Computed values

Formula; Space group; System; Theory; Result; measured
SnMgO₂ (tin magnesium oxide); P4mm; pressure: 8 GPa; r2SCAN+D3(BJ); "unit-cell parameter a 3.745 Å; c lattice constant 4.037 Å; calculated density 5.134 g/cc; mean NN distance 2.013 Å; shortest Mg nearest-neighbour distance 1.967 Å; longest Mg–neighbour distance in the first coordination sphere 1.967 Å"; -
Ti₄AlN₃ (titanium aluminum nitride); P6₃/mmc; -; DFT (PBEsol); "unit-cell parameter a 2.964 Å; c lattice constant 23.24 Å; calculated density 4.891 g/cc; mean NN distance 2.164 Å; shortest Ti nearest-neighbour distance 2.049 Å; longest Ti–neighbour distance in the first coordination sphere 2.118 Å"; a = 2.99, c = 23.37 Å, density 4.76 g/cm³
Zr3VO8; Pm-3m; -; DFT (PBEsol); "unit-cell parameter a 4.985 Å; calculated density 6.065 g/cc; mean NN distance 2.126 Å"; -
Sn3SSe5; P3m1; -1% biaxial strain in the (0001) plane; PBE+D3(BJ); "unit-cell parameter a 3.774 Å; c lattice constant 18.11 Å; calculated density 5.819 g/cc; mean NN distance 2.691 Å; shortest Se nearest-neighbour distance 2.708 Å; longest Se–neighbour distance in the first coordination sphere 2.714 Å"; -
ordered In₀.₄Ga₀.₂Al₀.₄As; R3m; -; DFT (PBEsol); "unit-cell parameter a 4.129 Å; c lattice constant 50.62 Å; calculated density 4.851 g/cc; mean NN distance 2.487 Å; shortest Ga nearest-neighbour distance 2.443 Å; longest Ga–neighbour distance in the first coordination sphere 2.505 Å"; -
MnNiP; P-62m; +0.8% biaxial strain in the (0001) plane; DFT (PBE); "unit-cell parameter a 5.905 Å; c lattice constant 3.429 Å; calculated density 6.955 g/cc; mean NN distance 2.272 Å; shortest Mn nearest-neighbour distance 2.349 Å; longest Mn–neighbour distance in the first coordination sphere 2.685 Å"; -
Pb₃Zr₂TiO₉ (lead zirconium titanium oxide); Pm; +1% isotropic strain within the (001) plane; DFT (PBEsol); "unit-cell parameter a 4.260 Å; lattice parameter b 4.092 Å; c lattice constant 12.04 Å; calculated density 7.879 g/cc; mean NN distance 2.049 Å; shortest O nearest-neighbour distance 1.762 Å"; -
Sn2Pb3Si3; Pm; -; DFT (PBE); "unit-cell parameter a 7.630 Å; lattice parameter b 3.978 Å; c lattice constant 8.391 Å; calculated density 6.151 g/cc; mean NN distance 2.599 Å; lattice parameter β (conventional cell) 90.14 °"; -
HfTi₃VN₅ (hafnium titanium vanadium nitride); Cm; +2% isotropic strain within the (100) plane; r2SCAN meta-GGA; "unit-cell parameter a 9.952 Å; lattice parameter b 3.098 Å; c lattice constant 7.583 Å; calculated density 7.280 g/cc; mean NN distance 2.079 Å; shortest Hf nearest-neighbour distance 2.130 Å"; -
Ti₄HfCN₄; R3m; -; DFT (PBEsol); "unit-cell parameter a 3.038 Å; c lattice constant 37.04 Å; calculated density 7.372 g/cc; mean NN distance 2.134 Å"; -
ordered PbS₀.₂Te₀.₈; I4/mmm; pressure: 3 GPa; DFT (PBEsol); "unit-cell parameter a 4.410 Å; c lattice constant 31.07 Å; calculated density 8.675 g/cc; mean NN distance 3.049 Å; shortest S nearest-neighbour distance 2.878 Å; longest S–neighbour distance in the first coordination sphere 3.118 Å"; -
intermetallic MgTiNi; P6₂22; -; DFT (PBE); "unit-cell parameter a 5.126 Å; c lattice constant 12.60 Å"; -
GeSi₂O₆; C222; -; DFT (PBE); "unit-cell parameter a 5.168 Å; lattice parameter b 9.105 Å; c lattice constant 5.697 Å; calculated density 2.785 g/cc; mean NN distance 1.638 Å"; -
ordered Sn₀.₅Si₀.₅O₂; C222₁; +1% isotropic strain within the (001) plane; DFT (PBEsol); "unit-cell parameter a 7.263 Å; lattice parameter b 7.286 Å; c lattice constant 7.446 Å; calculated density 3.554 g/cc; mean NN distance 1.693 Å; shortest O nearest-neighbour distance 1.643 Å"; -
cuprite (Cu₂O); -; -; DFT (PBEsol); "unit-cell parameter a 4.220 Å; calculated density 6.322 g/cc; mean NN distance 1.827 Å"; a = 4.27 Å, density 6.1 g/cm³
intermetallic CuIn₂; C2/m; -; DFT (PBEsol); "unit-cell parameter a 5.786 Å; lattice parameter b 3.236 Å; c lattice constant 6.363 Å; calculated density 8.173 g/cc; mean NN distance 2.689 Å; lattice parameter β (conventional cell) 90.44 °"; -
Hf4TiCN4; R3m; +0.75% uniaxial strain along [11-20]; DFT (PBE); "unit-cell parameter a 3.194 Å; c lattice constant 38.84 Å; calculated density 11.99 g/cc; mean NN distance 2.233 Å; shortest C nearest-neighbour distance 2.186 Å; longest C–neighbour distance in the first coordination sphere 2.252 Å"; -
FeSi-type RuGe; -; -2% isotropic strain within the (111) plane; DFT (PBE); "unit-cell parameter a 4.846 Å; calculated density 10.15 g/cc; mean NN distance 2.456 Å; shortest Ru nearest-neighbour distance 2.449 Å; longest Ru–neighbour distance in the first coordination sphere 3.024 Å; strain along the (111) plane normal 1.356 %"; unstrained RuGe (cubic, P213): a = 4.85 Å
ZnSiSb2; P3m1; +1.2% uniaxial strain along [0001]; DFT (PBE); "unit-cell parameter a 4.308 Å; c lattice constant 7.178 Å; calculated density 4.849 g/cc; mean NN distance 2.621 Å; shortest Si nearest-neighbour distance 2.592 Å; longest Si–neighbour distance in the first coordination sphere 2.721 Å"; -
CsSbF₆; R3̄; -; DFT (PBEsol); "unit-cell parameter a 7.919 Å; c lattice constant 8.077 Å; calculated density 4.186 g/cc; mean NN distance 2.059 Å"; a = 7.904, c = 8.261 Å (diffraction)
GaPbTe (gallium lead telluride); R3̄m; -1% isotropic strain within the (0001) plane; rev-vdW-DF2; "unit-cell parameter a 3.922 Å; c lattice constant 42.95 Å; calculated density 7.044 g/cc; mean NN distance 2.731 Å; shortest Ga nearest-neighbour distance 2.661 Å; longest Ga–neighbour distance in the first coordination sphere 2.870 Å"; -
Ga₂Al₂N₃As; Cm; +2% isotropic strain within the (010) plane; DFT-LDA; "unit-cell parameter a 12.54 Å; lattice parameter b 3.266 Å; c lattice constant 5.848 Å; calculated density 4.813 g/cc; mean NN distance 2.002 Å; shortest Al nearest-neighbour distance 1.931 Å"; -
CaFeF₄ (calcium iron fluoride); I4/mcm; -; DFT (PBEsol); "unit-cell parameter a 5.335 Å; c lattice constant 10.63 Å; calculated density 3.775 g/cc; mean NN distance 2.054 Å; shortest Fe nearest-neighbour distance 1.999 Å; longest Fe–neighbour distance in the first coordination sphere 1.999 Å"; -
ordered AlAs₀.₇₅Sb₀.₂₅; Cm; +3% isotropic strain within the (010) plane; DFT (PBEsol); "unit-cell parameter a 14.01 Å; lattice parameter b 4.035 Å; c lattice constant 7.321 Å; calculated density 3.703 g/cc; mean NN distance 2.517 Å; shortest As nearest-neighbour distance 2.487 Å"; -
Gd₃Nd₂Sb₃ (gadolinium neodymium antimonide); P6₃/mcm; -; PBE+U; "unit-cell parameter a 9.191 Å; c lattice constant 6.490 Å"; -
Fe2SeTe; Pmmn; -; DFT (PBEsol); "unit-cell parameter a 3.879 Å; lattice parameter b 4.932 Å; c lattice constant 6.672 Å; calculated density 8.282 g/cc; mean NN distance 2.478 Å; shortest Se nearest-neighbour distance 2.442 Å"; -
intermetallic Mn₂RuPt; P4/mmm; pressure: 2 GPa; DFT (PBEsol); "unit-cell parameter a 3.030 Å; c lattice constant 5.883 Å; calculated density 12.48 g/cc; mean NN distance 2.584 Å; mean distance between the manganese site and the 14 closest atoms 2.771 Å"; -
InCu₃O₂ (indium copper oxide); P2; ε_[100] = -1.2%, uniaxial; DFT (PBE); "unit-cell parameter a 4.595 Å; lattice parameter b 4.413 Å; c lattice constant 9.758 Å; calculated density 5.780 g/cc; mean NN distance 1.943 Å; shortest In nearest-neighbour distance 2.421 Å"; -
TiSi2C3; P3m1; -0.75% biaxial strain in the (0001) plane; DFT (PBEsol); "unit-cell parameter a 3.125 Å; c lattice constant 15.72 Å; calculated density 3.499 g/cc; mean NN distance 1.907 Å; shortest Ti nearest-neighbour distance 1.965 Å; longest Ti–neighbour distance in the first coordination sphere 2.074 Å"; -
Al₄Hf₂C₅ (aluminum hafnium carbide); R3̄m; -; DFT (PBEsol); "unit-cell parameter a 3.311 Å; c lattice constant 40.68 Å; calculated density 6.773 g/cc; mean NN distance 2.076 Å"; -
Be₂C (beryllium carbide); Fm3̄m; -; DFT (PBEsol); "unit-cell parameter a 4.335 Å; calculated density 2.449 g/cc; mean NN distance 1.877 Å"; a = 4.339 Å (cubic), density 2.44 g/cm³ (given as specific gravity)
ordered W₀.₅Mo₀.₅Te₂; P2₁/m; ε_[100] = +3.6%, uniaxial; PBE+D3(BJ); "unit-cell parameter a 6.524 Å; lattice parameter b 3.432 Å; c lattice constant 13.22 Å; calculated density 8.905 g/cc; mean NN distance 2.729 Å; shortest Te nearest-neighbour distance 2.691 Å"; -